DFT-PBEsol gives AlB3PSb3 (Pm) an average volume per atom of 19 Å3/atom.

DFT-r2SCAN gives La3BiTe2 (C2/m) an average volume per atom of 35 Å3/atom.

DFT-r2SCAN predicts that Tl2TcFCl5 (I4mm) has an average volume per atom of 25 Å3/atom.

DFT-PBEsol predicts that La3Ga2Ge4 (C2/m) has an average volume per atom of 23 Å3/atom.

DFT-r2SCAN gives GaAlCl4 (P21/c) an average volume per atom of 27 Å3/atom.

DFT-PBEsol predicts that MnFe3Te4 (P-43m) (remark: not the ground state) has an average volume per atom of 21 Å3/atom.

DFT-r2SCAN predicts that Ti3MoRu2 (P4/mmm) has an average volume per atom of 15 Å3/atom.

DFT-r2SCAN predicts that chalcopyrite ZnGeAs2 has an average volume per atom of 22 Å3/atom. When it is measured, the volume is 22.40 Å³/atom (diffraction).